Within rev-vdW-DF2, SiTe (space group Cmc21) is found to have an energy of formation of 0.03 eV per atom.

Within optB88-vdW, copper zirconium selenide (CuZrSe2) (space group P-3m1) is found to have an energy of formation of -0.88 eV per atom.

Within RPA@r2SCAN, 1T-HfS2 (space group P-3m1) is found to have an energy of formation of -1.83 eV per atom.

Within PBEsol, NaTlBa2Br6 (space group R3) is found to have an energy of formation of -1.89 eV per atom.

ordered AlP0.8Sb0.2 (space group R3m) was studied in PET-OMAD-S (machine-learned potential), where its energy of formation equals -0.44 eV per atom.

Ta2Ru2PtCo3 (space group C2/m) was studied in OFR2, where its energy of formation equals -0.27 eV per atom.

cesium lithium antimonide (CsLi2Sb) (space group Pmmn) was studied in PBEsol, where its energy of formation equals -0.58 eV per atom.

Within MS2, La2SSe2 (space group Immm) (remark: doubtful: it includes the strain energy of another functional's geometry) is found to have an energy of formation of -2.11 eV per atom.

Within rVV10, ordered In0.5Al0.5Cl3 (space group C2) is found to have an energy of formation of -1.50 eV per atom.

intermetallic Ru2Ga3 (space group I4/mmm) was studied in SevenNet-l3i5 (machine-learned potential), where its energy of formation equals -0.30 eV per atom.

Within r2SCAN, Sr3La2O5Te (space group P4/mmm) is found to have an energy of formation of -2.92 eV per atom.

Within vdW-DF3-opt1, Ag2CdPbS2Se2 (space group Fmm2) (remark: doubtful: it includes the strain energy of another functional's geometry) is found to have an energy of formation of -0.24 eV per atom.

Measurements on V3Si (Pm-3n) find a formation enthalpy of -37 kcal/mol (A15, 298 K). A15 V3Si (space group Pm-3n) was studied in r2SCAN, where its energy of formation equals -0.51 eV per atom.

titanium aluminum antimonide (TiAlSb) (space group P4/nmm) was studied in HSE06, where its energy of formation equals -0.31 eV per atom.

Within HSE06, intermetallic YScIrNi (space group F-43m) (remark: doubtful: it includes the strain energy of another functional's geometry) is found to have an energy of formation of -0.75 eV per atom.

beryllium lead cadmium sulfide (BePbCd2S4) (space group I-42m) was studied in PET-OMat-S (machine-learned potential), where its energy of formation equals -0.64 eV per atom.

Within LDA, Ga2Al2N3As (space group Pmm2) (remark: doubtful: it includes the strain energy of another functional's geometry) is found to have an energy of formation of -0.79 eV per atom.

Within r2SCAN, molybdenum tungsten hydride (MoW2H3) (space group Cmcm) is found to have an energy of formation of 0.13 eV per atom.

Experiment gives WSe2 (P63/mmc) a formation enthalpy of -185.3 kJ/mol, or -0.6402 eV/atom (298 K). 3R-WSe2 was studied in optB88-vdW, where its energy of formation equals -0.54 eV per atom.

intermetallic NiAgIn4 (space group P4/mmm) was studied in LDA, where its energy of formation equals -0.12 eV per atom.

Within rMS-RPBEl, intermetallic Ti2WCu (space group P4/mmm) is found to have an energy of formation of -0.07 eV per atom.

Within SG4, ordered Ba0.5Sr0.5ZnSi (space group P-3m1) is found to have an energy of formation of -0.41 eV per atom.

Within PBEsol, magnesium cobalt phosphide (MgCo6P4) (space group P-6m2) is found to have an energy of formation of -0.74 eV per atom.

intermetallic IrCuAl2 (space group Cmme) was studied in r2SCAN+SOC, where its energy of formation equals -0.71 eV per atom.

Within HSE06, calcium indium oxide (Ca3InO) (space group Pm-3m) is found to have an energy of formation of -1.43 eV per atom.

Within r2SCAN, Sn2HfSiO8 (space group C2/m) is found to have an energy of formation of -2.50 eV per atom.

Within r2SCAN, CoPSe (space group Pmn21) is found to have an energy of formation of -0.46 eV per atom.

Within HSE06, BaSrZnP2 (space group Cmc21) is found to have an energy of formation of -1.06 eV per atom.

magnesium cadmium zinc telluride (MgCd5ZnTe7) (space group R3m) was studied in r2SCAN+rVV10, where its energy of formation equals -0.58 eV per atom.

Within LDA, Mo3C2P (space group R32) is found to have an energy of formation of -0.21 eV per atom.

Within RPA@r2SCAN, PtCdAg2 (space group P-6m2) is found to have an energy of formation of -0.04 eV per atom.

Within r2SCAN, LuTaN2O (space group Pmc21) is found to have an energy of formation of -2.13 eV per atom.